Calculated properties

When CsRbCaFeH₆ (P3m1) is calculated with DFT-r2SCAN, the electron effective mass m* is 0.61 m_e.

When 1T-titanium diselenide (P3̄m1) (relaxed at 4 GPa from the octahedral 1T polytype) is calculated with HSE06+D3(BJ), the calculated bandgap energy is 0.0 eV. Experiment gives TiSe2 (1T, normal state (1x1x1), P-3m1) at ambient pressure a band gap of 0.08 eV (300 K, ARPES).